Simulation summary

| Formula | Symmetry | Case | Method | Remark | Result | measured |
|---|---|---|---|---|---|---|
| MnSe (manganese selenide) | #194 | constrained to the NiSe lattice | GGA-PBE | - | magnetic moment 1.35 Bohr magnetons per atom | - |
| ZnSnF₆ (zinc tin fluoride) | #6 | +1% (100) biaxial strain | HSE06@PBE | - | theoretical minimum direct band gap 4.059 eV | - |
| Zn2SeTe | R3m | - | GGA-PBEsol | - | Debye characteristic temperature from elastic data 244.7 K | - |
| VMoP₂ (vanadium molybdenum phosphide) | #156 | - | GGA-PBE | - | volume per atom 14.0 Å³/atom | - |
| AgO | P42/mmc | - | r2SCAN meta-GGA | - | theoretical band gap Eg 0.00 eV | AgO (P21/c): band gap = 1.1 eV (upper end of a quoted experimental range) |
| FeTaO₄ (iron tantalum oxide) | #22 | - | GGA-PBEsol | doubtful | effective mass of electrons 8.15 mₑ | - |
| Sn | #206 | - | r2SCAN meta-GGA | - | volume per atom 32.2 Å³/atom | Sn (I41/amd): volume = 27.06 Å³/atom (298 K, diffraction) |
| InGaN2 | Cm | -1.5% uniaxial strain along [100] | PET-OMat-S (machine-learned potential) | - | volume per atom 13.7 Å³/atom | - |
| CdPbO₂ (cadmium lead oxide) | - | atomically thin sheet, biaxially strained in plane by +1% | HSE03 | doubtful | VBM depth below vacuum 4.53 eV | - |
| Bi₂Te₂S | - | atomically thin sheet, uniaxial strain of +3.6% parallel to the shortest primitive vector | GGA-PBE | - | CBM depth below vacuum 4.78 eV | - |
| ordered AlAs₀.₅Sb₀.₅ | #160 | +1.5% (0001) biaxial strain, out-of-plane dimension fixed | PET-OMat-S (machine-learned potential) | - | strain energy 4.967 meV/atom; average in-plane normal stress (+ tensile, − compressive) 1.904 GPa | - |
| VTa2NbC4 | Pmm2 | -2.25% uniaxial strain along [100] | GGA-PBEsol | - | strain energy 8.462 meV/atom; uniaxial normal stress (compression negative) -11.34 GPa | - |
| ordered Zn₀.₅Cd₀.₅S | #123 | - | GGA-PBE | - | E_f -0.51 eV/atom | - |
| NbVS₅ (niobium vanadium sulfide) | #31 | - | GGA-PBE | doubtful | effective mass of electrons 2.27 mₑ | - |
| K6FeSi2O8 | P-1 | - | r2SCAN meta-GGA | - | maximum atom-resolved spin moment 3.610 Bohr magnetons | - |
| ordered In₀.₆₂₅Sc₀.₃₇₅N | #35 | - | GGA-PBEsol | - | cell parameter a 6.996 Å; unit-cell parameter b 7.000 Å; c-axis lattice parameter 9.803 Å; volumetric mass density 5.680 g cm⁻³; average distance from each atom to its closest neighbor 2.121 Å; minimum first-shell distance around N 2.092 Å | - |